Task: estimate the hybrid DFT (HSE06) result for ordered Cs0.5Na0.5BiTi2O6 (Amm2, no. 38).
Answer: lattice constant a 7.613 angstrom, b 7.537 angstrom, cell length c 9.852 angstrom, volumetric mass density 5.624 g/cm3, average nearest-neighbor distance 1.960 angstrom and shortest Na–X distance (X in the first shell) 2.457 angstrom

Task: estimate the hybrid DFT (HSE06) result for Ba4Bi2S (I4/mmm, no. 139) (at 4.5 GPa).
Answer: lattice constant a 5.593 angstrom, cell length c 17.71 angstrom, volumetric mass density 5.990 g/cm3, average nearest-neighbor distance 3.056 angstrom, shortest Bi–X distance (X in the first shell) 3.357 angstrom and largest Bi–ligand distance in the first coordination shell 4.033 angstrom

Task: estimate the r2SCAN+D3(BJ) result for C4HN5 (P21/c, no. 14) (+1.5% uniaxial strain along [100]).
Answer: lattice constant a 6.071 angstrom, b 10.81 angstrom, cell length c 7.508 angstrom, volumetric mass density 1.609 g/cm3, average nearest-neighbor distance 1.196 angstrom and shortest H–X distance (X in the first shell) 1.023 angstrom
In experiments on C4HN5 (P21/c), a = 6.016, b = 11.217, c = 7.562 Å (single crystal, 200 K, single-crystal X-ray diffraction, on the paper's own axes).

Task: estimate the DFT (r2SCAN) result for TiNb5NiPt (Pmm2).
Answer: lattice constant a 5.095 angstrom, b 5.114 angstrom, cell length c 5.087 angstrom, volumetric mass density 9.599 g/cm3, average nearest-neighbor distance 2.599 angstrom and shortest Pt–X distance (X in the first shell) 2.820 angstrom